Computed values

Y6TaO12 (space group R-3) | MACE-MPA-0 (machine-learned potential) | volume: 14.0 Å3/atom
ZrCoSi (space group Pnma) | SevenNet-0 (machine-learned potential) | volume: 14.9 Å3/atom
PbCdSeTe (space group P-4m2) | PET-OMat-S (machine-learned potential) | volume: 38.7 Å3/atom
Ba2Zn7In (space group P-4m2) | PET-OMat-S (machine-learned potential) (remark: doubtful: it relaxed to a cell whose proportions differ from the given one's by over 8%) | volume: 23.7 Å3/atom
GaNi2Al (space group Fm-3m) | MS2 | volume: 11.8 Å3/atom
KPuCO5 (space group P63/mmc) | MACE-MPA-0 (machine-learned potential) | volume: 15.5 Å3/atom; vs experiment: volume 13.78 Å³/atom (diffraction)
Zr2Ru6C (space group Fm-3m) | DFT-PBEsol | volume: 13.9 Å3/atom
Sn4C2TeSe (space group P-6m2) | HSE12 | volume: 19.9 Å3/atom